Calculated properties

When Al2Ni (100) (No. 12) (film thickness 12.6 Å) is calculated with DFT (LDA), the DOS within ~0.2 eV of EF is 0.460 states/eV per atom.
When the (10-10) facet of lithium-intercalated graphite (LiC6) (film thickness 3.7 Å) is calculated with DFT-PBEsol, the DOS within ~0.2 eV of EF is 0.183 states/eV per atom.
When the (010) surface of HfNb2TiC4 (C2/m) (6.3 Å film) is calculated with optB88-vdW, the DOS within ~0.2 eV of EF is 0.491 states/eV per atom.
When a thin (0001)-oriented layer of InTi3 (thickness ≈ 7 Å) is calculated with r2SCAN+rVV10, the DOS within ~0.2 eV of EF is 2.042 states/eV per atom.
When RuCoAl2 (P4/mmm) is calculated with DFT-PBE, the DOS within ~0.2 eV of EF is 0.532 states/eV per atom and the Fermi-surface average of vF is 4.097 10⁵ m/s.
When a thin (100)-oriented layer of WTa (approximately 8 Å thick, with Nb on the outermost Ta sites) is calculated with DFT-r2SCAN, the DOS within ~0.2 eV of EF is 1.019 states/eV per atom.
We ran vdW-DF-C09 on a thin (111)-oriented layer of Au3Li (approximately 9 Å thick, with Al on the outermost Au sites) and found that its DOS within ~0.2 eV of EF is 0.366 states/eV per atom.
When alpha-titanium is calculated with optB88-vdW, the DOS within ~0.2 eV of EF is 1.031 states/eV per atom and the Fermi-surface average of vF is 2.639 10⁵ m/s.
When ε-Sn2Au (001) (film thickness 17.7 Å) is calculated with DFT-PBEsol, the DOS within ~0.2 eV of EF is 0.474 states/eV per atom.
When the (100) surface of PtCuAl4 (I422) (12.3 Å film) is calculated with DFT-PBE, the DOS within ~0.2 eV of EF is 0.428 states/eV per atom.
When rutile VO2 (P42/mnm) is calculated with DFT-PBEsol, the DOS within ~0.2 eV of EF is 0.506 states/eV per atom, the spin polarization around the Fermi energy is 83.20 % and the maximum site-projected spin moment is 0.802 μB.
We ran DFT-PBEsol on V2N3 (10-10) (No. 164) (film thickness 9.6 Å) and found that its DOS within ~0.2 eV of EF is 0.396 states/eV per atom.
We ran DFT-PBEsol on a thin (110)-oriented layer of TiRu (approximately 9 Å thick, with Ir on the outermost Ru sites) and found that its DOS within ~0.2 eV of EF is 0.532 states/eV per atom.
We ran DFT-PBE on Mo (Im-3m) and found that its DOS within ~0.2 eV of EF is 0.625 states/eV per atom and its Fermi-surface average of vF is 7.846 10⁵ m/s.
When Ru2TiTa (110) (No. 123) (film thickness 4.3 Å) is calculated with PW91 (remark: doubtful), the DOS within ~0.2 eV of EF is 0.800 states/eV per atom.
We ran DFT-PBEsol on hexagonal vanadium diboride (11-20) (film thickness 9.0 Å) and found that its DOS within ~0.2 eV of EF is 0.443 states/eV per atom.
We ran DFT-PBEsol on tetragonal BaFe2As2 (I4/mmm) and found that its DOS within ~0.2 eV of EF is 0.655 states/eV per atom.
When MoNb (010) (No. 65) (film thickness 11.5 Å) is calculated with DFT-PBE, the DOS within ~0.2 eV of EF is 0.862 states/eV per atom.
As measured, Fe3Si (Cu2MnAl type, Fm-3m) has an ordered moment of 2.15 μB (for Fe, Fe II site). We ran DFT-PBE on Fe3Si (Pm-3m) and found that its DOS within ~0.2 eV of EF is 0.738 states/eV per atom, its Fermi-surface average of vF is 2.425 10⁵ m/s, its spin polarization around the Fermi energy is -62.03 % and its maximum site-projected spin moment is 2.113 μB.
We ran DFT-PBEsol on Ni3CoB2 (No. 42) and found that its DOS within ~0.2 eV of EF is 0.726 states/eV per atom, its spin polarization around the Fermi energy is -14.90 % and its maximum site-projected spin moment is 0.538 μB.
In experiments on Fe (Im-3m), the ordered moment is 2.175 μB (α, for Fe, 300 K, spin moment). When bcc Fe (Im-3m) is calculated with DFT-r2SCAN, the DOS within ~0.2 eV of EF is 0.717 states/eV per atom, the Fermi-surface average of vF is 4.405 10⁵ m/s, the spin polarization around the Fermi energy is -55.79 % and the maximum site-projected spin moment is 2.597 μB.
When WGeSi (010) (No. 63) (film thickness 4.0 Å) is calculated with PW91, the DOS within ~0.2 eV of EF is 0.402 states/eV per atom.
When ordered NbAs0.75P0.25 (010) (No. 8) (film thickness 3.4 Å) is calculated with DFT-PBEsol, the DOS within ~0.2 eV of EF is 1.028 states/eV per atom.
When C54 titanium disilicide (010) (film thickness 8.3 Å) is calculated with PW91, the DOS within ~0.2 eV of EF is 0.534 states/eV per atom.
When hexagonal close-packed nickel (10-10) (film thickness 8.5 Å) is calculated with vdW-DF-cx, the DOS within ~0.2 eV of EF is 1.789 states/eV per atom, the spin polarization around the Fermi energy is -80.22 % and the maximum site-projected spin moment is 0.677 μB.
In experiments on Co (cubic close-packed (fcc), nanocrystalline, Fm-3m), the ordered moment is 1.8 μB (film, 21.6 nm, for Co, 300 K, SQUID magnetometry). We ran DFT-r2SCAN on β-cobalt metal and found that its DOS within ~0.2 eV of EF is 0.657 states/eV per atom, its Fermi-surface average of vF is 5.418 10⁵ m/s, its spin polarization around the Fermi energy is -62.37 % and its maximum site-projected spin moment is 1.942 μB.
When SnZrSe4 (No. 10) is calculated with DFT (LDA), the DOS within ~0.2 eV of EF is 0.264 states/eV per atom.
When the (100) surface of CaAg (Cmcm) (8.2 Å film) is calculated with DFT-PBEsol, the DOS within ~0.2 eV of EF is 0.614 states/eV per atom.
We ran DFT-r2SCAN on Nb2CN (11-20) (No. 166) (film thickness 4.7 Å) and found that its DOS within ~0.2 eV of EF is 0.565 states/eV per atom.
When NiCo (11-20) (No. 166) (film thickness 4.9 Å) is calculated with DFT (LDA), the DOS within ~0.2 eV of EF is 1.428 states/eV per atom and the maximum site-projected spin moment is 1.842 μB.
We ran DFT (LDA) on a (0001) film of Sb (about 7 Å thick, with As for the outermost Sb) (remark: doubtful) and found that its DOS within ~0.2 eV of EF is 0.195 states/eV per atom.
When Pd3Ir (10-10) (No. 164) (film thickness 7.0 Å) is calculated with rVV10, the DOS within ~0.2 eV of EF is 1.672 states/eV per atom.